DFT results

intermetallic VRuBe4 (F-43m) by r2SCAN -> volume 9.3 Å³/atom
nickel manganese indium oxide (NiMnIn2O6) (P2_1/c) by r2SCAN+U -> volume 10.4 Å³/atom
intermetallic FeRh3Al4 (P4/mmm) by r2SCAN -> volume 12.9 Å³/atom
Cu2SiTe3 (Cc) by r2SCAN+rVV10 -> volume 25.6 Å³/atom
FeSbO4 (Cmmm) by HSE06 -> volume 11.0 Å³/atom
manganese zinc nitride (Mn2ZnN) (P6_3/mmc), non-spin-polarized by r2SCAN -> volume 10.6 Å³/atom
half-Heusler VFeSb by r2SCAN -> volume 16.7 Å³/atom
silver iron indium telluride (AgFe2InTe4) (I-42m) by r2SCAN+rVV10 -> volume 30.4 Å³/atom
MgHgSeS (R3m) by r2SCAN+rVV10 -> volume 25.7 Å³/atom
intermetallic Ru2MnAl (Fm-3m) by r2SCAN -> volume 13.1 Å³/atom
Li2Sc(HPO4)(PO4) (P21) by r2SCAN -> volume 10.6 Å³/atom
CuAu-ordered Ga0.5Al0.5As by r2SCAN -> volume 22.8 Å³/atom
SrMn2As2 (I4/mmm) by r2SCANh -> volume 22.4 Å³/atom
intermetallic Fe4CoGa (P3m1) by r2SCAN -> volume 12.0 Å³/atom
sodium magnesium chloride (Na2MgCl4) (Pbam) by r2SCAN+rVV10 -> volume 21.7 Å³/atom
MgZnO2 (P3m1) by r2SCAN -> volume 11.8 Å³/atom
GeSiON2 (Cm) by r2SCAN -> volume 12.7 Å³/atom
hafnium tantalum silicide (Hf2TaSi2) (P4/mbm) by r2SCAN -> volume 17.1 Å³/atom
LiGaSi2O6 (C2/c) by r2SCAN -> volume 10.2 Å³/atom; vs experiment: volume = 10.12 Å³/atom (298 K, diffraction)
tantalum vanadium carbide (TaV5C4) (C2/m) by r2SCAN -> volume 10.8 Å³/atom
LaO(NO3) (Pmmn) by r2SCAN -> volume 12.9 Å³/atom
CaCN2 (R-3m) by r2SCAN -> volume 14.5 Å³/atom; vs experiment: volume = 14.54 Å³/atom (diffraction)
hafnium cobalt copper germanide (Hf2CoCuGe2) (Pmc2_1) by r2SCAN -> volume 15.4 Å³/atom
titanium vanadium germanide (Ti4VGe3) (P-31m) by r2SCAN -> volume 15.5 Å³/atom
Sc4SbTe4 (C2/m) by r2SCAN -> volume 28.1 Å³/atom
intermetallic TiRe3 (Immm) by r2SCAN -> volume 14.8 Å³/atom
intermetallic YFe (R-3m) by r2SCAN -> volume 23.6 Å³/atom
cesium sodium yttrium chloride (Cs2NaYCl6) (Fm-3m) by r2SCAN+rVV10 -> volume 30.1 Å³/atom; vs experiment: volume = 30.97 Å³/atom (diffraction)
intermetallic Ni3Zn (I4/mmm) by OFR2 -> volume 10.9 Å³/atom
sodium cadmium indium telluride (NaCd2InTe4) (I-42m) by r2SCAN+rVV10 -> volume 36.0 Å³/atom
chromium oxide (Cr8O21) (P-1) by r2SCAN -> volume 13.9 Å³/atom
SrPd4Si (P6/mmm) by r2SCAN -> volume 18.3 Å³/atom